DFT results

We ran GGA-PBE on the (100) face of anti-ThCr2Si2-type BiLa₂O₂ (4.1 Å film) and found that its mean nearest-neighbour distance is 2.516 Å, its slab thickness d between the centres of the outermost atoms is 3.790 Å and its shortest interatomic distance is 2.278 Å. When the (100) face of MnP-type IrSi (8.4 Å film) is calculated with DFT-LDA, the E_vac − EF is 5.1 eV. As measured, IrSi (Pnma) has a work function of 5.08 eV (photoemission in UHV). We ran GGA-PBE on a (001) film of CuTi (about 12 Å thick, with Ni for the outermost Ti) and found that its E_vac − EF is 4.6 eV. We ran AM05 on the (112̄0) face of Cd₅S₄Se (R3m, no. 160) (8.3 Å film) and found that its electron affinity is 4.0 eV. When Au3Cu (P4/mmm) is calculated with PBE+D3(BJ), the density of states within about 0.4 eV of the Fermi energy is 0.283 states/eV per atom. We ran HSE on a sheet of GaInSe₂ and found that its calculated bandgap energy is 2.5 eV. When Li4La2TlIn (R-3m) is calculated with GGA-PBEsol, the density of states within about 0.4 eV of the Fermi energy is 0.366 states/eV per atom. When ZrTiSrBaO₆ (Pmmm, no. 47) is calculated with rigid-ion Morse (force field), the average volume per atom is 13 Å3/atom. When the (110) face of Li₂ClBr (P4/mmm, no. 123) (16.0 Å film) is calculated with TPSS, the electron affinity is 1.3 eV. We ran r²SCAN on a neutral S interstitial in ZnS (Cm) (30-atom cell, Zn-rich) and found that its E_form is 4.5 eV. We ran r²SCAN on Mo and found that its density of states within about 0.2 eV of the Fermi energy is 0.568 states/eV per atom and its average Fermi velocity is 8.330 10⁵ m/s. When a sheet of Mg2SnBr6 (C2/m) (2 layers) is calculated with PBEsol+D3, the electron affinity is 3.5 eV. We ran optB88-vdW on Br substituting for Se (site 1 of 3) in PdTeSe (P3m1) (1 in 12) and found that its density of states within about 0.4 eV of the Fermi energy is 0.480 states/eV per atom. We ran GGA-PBEsol on the S(P) defect (site 6 of 6) in Al₅GaP₆ (Pm, no. 6) (1 in 12) (remark: doubtful) and found that its net spin magnetic moment per cell is 0.393 μB and its highest spin moment of any atom is 0.010 μB. When TiSe (Pnma, no. 62) is calculated with PET-OMAD-S (machine-learned potential), the average volume per atom is 17 Å3/atom. Experiment gives it a volume of 17.56 Å³/atom (diffraction). When the (101) surface of ZnGa2S4 (I-42m) (9.3 Å film) is calculated with GGA-PBEsol, the surface energy is 0.6 J m-2. We ran r²SCAN on the Oᵢ× defect in Hf₅C₄N (R3̄m, no. 166) (30-atom cell, from the pure elements) and found that its E_form is 0.9 eV. We ran RPBE on the (001) face of rocksalt ScSb (14.7 Å film) and found that its density of states within about 0.2 eV of the Fermi energy is 0.155 states/eV per atom. When a (110) film of Cu (about 9 Å thick, with Pd for the outermost Cu) is calculated with GGA-PBEsol, the mean nearest-neighbour distance is 2.513 Å, the vertical distance between the top and bottom atoms is 7.687 Å and the shortest interatomic distance between a substituted site and the remainder of the film is 2.556 Å. When the V(Te)× defect in Hf₂SSe₂Te (P3m1, no. 156) (under +1.2% of biaxial strain in the (0001) plane (on the ordered crystal's own axes), 24-atom cell, from the pure elements) is calculated with PET-OMat-S (machine-learned potential) (remark: doubtful: it includes the strain energy of another functional's geometry), the E_form is 2.3 eV. We ran SevenNet-0 (machine-learned potential) on the Hg(Li) defect in LiF (I4/mmm, no. 139) (under +0.5% of biaxial strain in the (001) plane, 1 in 16) and found that its substitution energy E_sub is 5.8 eV. When the In(W) defect in WNbSe₂Te₂ (P3m1, no. 156) (1 in 4) is calculated with r²SCAN, the density of states within about 0.4 eV of the Fermi energy is 0.654 states/eV per atom. When Mg4AsBrCl4 (Amm2) is calculated with HSE, the calculated bandgap energy is 3.4 eV. We ran GGA-PBEsol on CdMg₃CaO₅ (Imm2, no. 44) and found that its theoretical density is 4.563 g/cm3, its mean nearest-neighbour distance is 2.165 Å, its lattice constant a is 3.133 Å, its lattice constant b is 4.514 Å, its unit cell dimension c is 15.72 Å and its mean nearest-neighbour (NN) distance of magnesium for a coordination number of 6 is 2.203 Å.